GGA-PBEsol predicts that lonsdaleite Si has a unit-cell parameter a of 3.826 angstrom and a c-axis length of 6.327 angstrom. Experimentally, Si (P63/mmc) has a = 3.8, c = 6.28 Å (Si(IV), hexagonal hP4, 293 K, metastable phase).
GGA-PBE gives In incorporated on the Ag sublattice (site 8 of 9) in Mg3Ag13 [P4mm, no. 99] (1 of 26 replaced) (remark: doubtful: it includes the strain energy of another functional's geometry) an energy of substitution of 0.18 eV.
GGA-PBE gives the α-Fe (110) surface (5.9 Å thick film) a magnetic moment per atom of 2.59 μ_B/atom.
HSE06@PBE gives the wurtzite BP (10-10) surface (13.8 Å thick film) an E_vac − E_CBM of 4.09 eV.
GGA-PBEsol gives W2Co2BAs [Pmn2_1, no. 31] a unit-cell parameter a of 3.422 angstrom, a lattice parameter b of 6.018 angstrom, a c-axis length of 6.775 angstrom, a mass density of 13.60 g cm⁻³, a mean nearest-neighbour distance of 2.241 angstrom and a shortest interatomic contact of 2.147 angstrom.
SevenNet-l3i5 (machine-learned potential) gives HgZn4Se4Te [Imm2, no. 44] (remark: without LO-TO splitting) an ω_max(Γ) of 201 1/cm.
MACE-MPA-0 (machine-learned potential) gives LiY3S3Te2 [P-62m, no. 189] a formation energy of -1.35 eV atom⁻¹.
GGA-PBEsol gives Ga6P5N [P31m] a volume of 18.3 Å3/atom.
GGA-PBEsol gives the hcp Ru (10-10) surface (14.0 Å thick film) a surface energy γ of 3.48 J/m2.
GGA-PBEsol predicts that a neutral vacancy on the Sc sublattice in ScIn2AlN4 [C2/m, no. 12] (supercell size: 32 atoms, reference: pure elements) has an energy of formation of 8.76 eV.
GGA-PBEsol gives the ZrWN2 (11-20) surface [P-6m2, no. 187] (7.3 Å thick film) a mean nearest-neighbour distance of 2.078 angstrom, a distance between the top and bottom atomic planes of the slab of 6.094 angstrom and a shortest interatomic contact of 2.012 angstrom.
revPBE predicts that the TiMoGe2 (010) surface [P-6m2, no. 187] (9.1 Å thick film) has a DOS near EF (about ±0.2 eV) of 0.867 states/eV per atom.
GGA-PBE gives the B1 BaO (001) surface (8.4 Å thick film) an E_vac − E_CBM of 1.12 eV. Measurements on BaO (Fm-3m) find an electron affinity of 1 eV (single crystal, approximate value, optical).
PET-OMat-S+D3(BJ) (machine-learned potential) gives a nanosheet of In2SeS [P6_3mc, no. 186] (1 ML) a formation energy of -0.47 eV atom⁻¹.
LDA gives a sheet of 1T-HfS2 [P-3m1] (5 layers) an ionisation energy of 6.32 eV.
GGA-PBEsol gives a neutral Si vacancy (site 2 of 2) in NbSiC2 [P3m1] (32-atom cell, from the pure elements) an energy of formation of 6.07 eV.
LDA predicts that the (100) surface of MgZnF4 [P-421m] (7.1 Å film) has an E_vac − E_CBM of 4.95 eV.
PET-MAD-S 1.6+D3(BJ) (machine-learned potential) gives a sheet of 4H-SnS2 [P63mc] (2 layers) a cleavage energy Ecl of 0.31 J/m2.
HSE06@PBE gives a nanosheet of Ge2SSe [P2_1/m, no. 11] (1 ML) a computed lowest direct bandgap of 1.880 eV. When bulk Ge2SSe (alloy, Pnma) is measured, the smallest direct gap is 1.38 eV (polarised absorption and photoreflectance).
GGA-PBEsol predicts that a neutral Sc vacancy in ScNbSi4 [I4/mmm] (24-atom cell) has an average outward movement of the atoms coordinating the defect site of -0.134 angstrom and a largest displacement of a host atom of 0.137 angstrom.
r²SCAN predicts that a (110)-oriented slab of MgTe (~12 Å thick, outermost Te replaced by S) has an E_vac − E_CBM of 3.31 eV.
GGA-PBE predicts that the YTlBr4 (010) surface [Cmmm, no. 65] (15.7 Å thick film) has an ionisation energy of 6.28 eV.
vdW-DF-C09 predicts that a neutral vacancy on the Se sublattice (site 5 of 7) in Mo4Se7Te [Pm, no. 6] (supercell size: 24 atoms, reference: pure elements) (remark: doubtful: it includes the strain energy of another functional's geometry) has an energy of formation of 3.30 eV.
HSE06@PBE predicts that a (101)-oriented slab of ZrO2 (film thickness ~15 Å) has an ionisation energy of 7.99 eV.
GGA-PBEsol gives the orthorhombic NiGe (001) surface (5.7 Å thick film) a mean nearest-neighbour distance of 2.317 angstrom, a distance between the top and bottom atomic planes of the slab of 4.453 angstrom and a shortest interatomic contact of 2.301 angstrom.
GGA-PBEsol gives Br incorporated on the S sublattice in Pb4SSe2Te [Pmmm, no. 47] (1 of 4 replaced) (remark: doubtful) an energy of substitution of -0.07 eV.
GGA-PBEsol gives the PbCdSTe (11-20) surface [R3m, no. 160] (6.4 Å thick film) an ionisation energy of 5.09 eV.
GGA-PBEsol gives zinc-blende AlSb a bulk modulus B0 of 54 GPa. Measurements on it find a bulk modulus of 59.3 GPa (single crystal, 300 K).
PET-OMat-S (machine-learned potential) gives the (11-20) surface of Sn2SeTe [R-3m] (4.3 Å film) a surface energy γ of 0.14 J/m2.
PW91 predicts that the Ba2InBi (010) surface [Amm2, no. 38] (5.3 Å thick film) has a vacuum work function of 2.44 eV.
GGA-PBE predicts that the MgAgAs-type YAuPb (110) surface (4.8 Å thick film) has an E_vac − E_CBM of 3.09 eV.
r²SCAN predicts that Si incorporated on the Ga sublattice in GaAlP2 [P-4m2, no. 115] (1 of 8 replaced) (remark: doubtful) has an energy of substitution of 1.66 eV.